First-principles data

| Compound | Space group | System | Theory | Calculated lowest direct band-gap energy E_dir [eV] | lab value |
|---|---|---|---|---|---|
| B1 N1 | Fmm2 | at 3 gigapascals | AM05 | 4.459 | B1 N1 (hexagonal (h-B1 N1), P63/mmc): smallest direct gap = 6.4 eV (film, 300 K, photocurrent spectroscopy) |
| As2 B3 Sb1 | P3m1 | - | PBE | 1.500 | - |
| O4 S1 Sn1 | - | 2D sheet | PBE | 4.470 | - |
| Ca1 O3 Zr1 | P4mm | - | GW (G0W0 from PBE) | 5.394 | - |
| Ag5 Cl2 N1 S4 | Amm2 | - | HSEsol | 1.801 | - |
| LaAlO3 | Imma | -3% biaxial strain in the (001) plane | HSE06@PBE | 5.319 | unstrained LaAlO3 (perovskite, R-3c): band gap = 5.6 eV |
| Cs1 F3 Mg1 | Pm-3m | - | HSE06@PBE | 8.785 | - |
| Mg3Cd3SeTe5 | P3m1 | +3.6% biaxial strain in the (10-10) plane, other dimensions held | PBE0@PBE | 1.853 | - |
| Bi1 Sb1 Te3 | P3m1 | - | LDA (VWN) | 0.194 | - |
| Al5 Ga1 P5 Sb1 | Cm | constrained to the GaAl5P5As lattice | HSE06@PBE | 1.480 | - |
| Cu3 Na1 O2 | R-3m | - | PBEsol+D3(BJ) | 1.314 | - |
| Ge1 O4 Si1 | C2 | - | AM05 | 3.999 | - |